At the DFT-PBEsol level, hexagonal VSeTe (P6̄m2, No. 187) shows a calculated energy gap of 0.0 eV. At the LAK level, monoclinic gallium niobate (GaNbO₄) (P2₁/c, No. 14) (remark: doubtful: it includes the strain energy of another functional's geometry) shows a formation energy per atom of -2.4 eV atom⁻¹. At the DFT-PBE level, ScNbO4 (P-4m2) (remark: doubtful) shows a CBM effective mass of 0.62 mₑ. When LiF (Fm-3m) is measured, the band gap is 13.6 eV (direct). According to HSE06@PBE, rock-salt lithium fluoride has a calculated direct band gap of 11.47 eV. Measurements on PbHfO3 (perovskite, Pbam) find a band gap of 3.4 eV (optical measurement). According to DFT-PBEsol, tetragonal lead hafnate (PbHfO₃) (I4/m, No. 87) has a calculated energy gap of 2.3 eV. According to r²SCAN+rVV10, hexagonal ReWS₄ (P6̄m2, No. 187) (at p = 2 GPa) has a density of states N(E) averaged over approximately EF ± 0.2 eV of 0.523 states/eV per atom. According to PET-OMAD-S (machine-learned potential), orthorhombic Al₄NAs₂Sb (Pmm2, No. 25) has a formation energy per atom of -0.3 eV atom⁻¹. According to DFT (LDA), monoclinic Pb₂Ge₂Se₃Te₃ (Cm, No. 8) (using the Pb₂Si₂Se₃Te₃ cell parameters) has a density of states N(E) averaged over approximately EF ± 0.2 eV of 0.423 states/eV per atom.